Simulation summary

Crystal & Symmetry & System & Theory & Remark & Result & experimental value \\
\hline
TlHgRbCl6 & P312 & - & r²SCAN & - & effective mass of electrons 0.89 m_e & - \\
Yb2H3Br & P-3m1 & cell parameters taken from Eu2H3Br & HSE & 4f levels left out & calculated band gap E_g 2.58 eV & - \\
Ti5Te4 & I4/m & (100) biaxial strain, ε = +0.8% & GGA-PBEsol & - & volume per atom 20.8 Å³ per atom & unstrained Ti5Te4 (I4/m): volume = 21.65 Å³/atom (diffraction) \\
PtFe2 & C2/m & under an applied pressure of 6 GPa & GGA-PBEsol & - & electronic density of states near the Fermi level (within about 0.2 eV) 0.872 states/eV per atom; spin polarisation in the vicinity of the Fermi level -30.72 %; maximum atom-resolved spin moment 2.770 μB & - \\